MACE-MPA-0 (machine-learned potential) run on titanium dioxide in P42/mnm, on the lattice of SnO2 (remark: without LO-TO splitting) finished: highest-frequency Γ mode without LO–TO splitting = 615 cm-1; vs lab value: unstrained TiO2 (rutile, P42/mnm): highest zone-centre phonon = 826 cm⁻¹ (Raman-active B2g mode)
r2SCAN meta-GGA run on Si4C3Ge in P-43m (remark: without LO-TO splitting) finished: highest-frequency Γ mode without LO–TO splitting = 665 cm-1
MACE-MPA-0 (machine-learned potential) run on LiSbO2 in R-3m (remark: without LO-TO splitting) finished: highest-frequency Γ mode without LO–TO splitting = 378 cm-1
DFT (PBEsol) run on SnGeSi2O8 in Immm, +4.5% shear strain between [001] and [100] (remark: without LO-TO splitting) finished: highest-frequency Γ mode without LO–TO splitting = 880 cm-1
MACE-MPA-0 (machine-learned potential) run on ZrGe2WO8 in Cmm2 (remark: without LO-TO splitting) finished: highest-frequency Γ mode without LO–TO splitting = 720 cm-1
DFT (PBEsol) run on Ga2AlN3 in I-4m2, +4.5% shear strain between [100] and [001] (remark: without LO-TO splitting) finished: highest-frequency Γ mode without LO–TO splitting = 735 cm-1
PET-OMat-S (machine-learned potential) run on Cu-Co-Al compound CuCoAl2 in P4/mmm (remark: without LO-TO splitting) finished: highest-frequency Γ mode without LO–TO splitting = 348 cm-1
PET-MAD-S 1.6 (machine-learned potential) run on zinc telluride in P63mc (remark: without LO-TO splitting) finished: highest-frequency Γ mode without LO–TO splitting = 196 cm-1; vs lab value: ZnTe (zinc blende, F-43m): highest zone-centre phonon = 177 cm⁻¹ (single crystal, 300 K, off-resonance Raman)
DFT (PBEsol) run on calcium osmium hydride (Ca2OsH6) in Fm-3m (remark: without LO-TO splitting) finished: highest-frequency Γ mode without LO–TO splitting = 1933 cm-1
PET-OMat-S (machine-learned potential) run on Mn2SiMoO7 in Cm (remark: without LO-TO splitting) finished: highest-frequency Γ mode without LO–TO splitting = 921 cm-1
MACE-MPA-0 (machine-learned potential) run on indium aluminum antimonide (In5Al2Sb7) in R3m (remark: without LO-TO splitting) finished: highest-frequency Γ mode without LO–TO splitting = 280 cm-1
DFT (PBEsol) run on cubic strontium titanate, +1.5% uniaxial strain along [111] (remark: without LO-TO splitting) finished: highest-frequency Γ mode without LO–TO splitting = 534 cm-1; vs lab value: unstrained SrTiO3 (cubic perovskite, Pm-3m): highest zone-centre phonon = 546 cm⁻¹ (earlier experimental reports)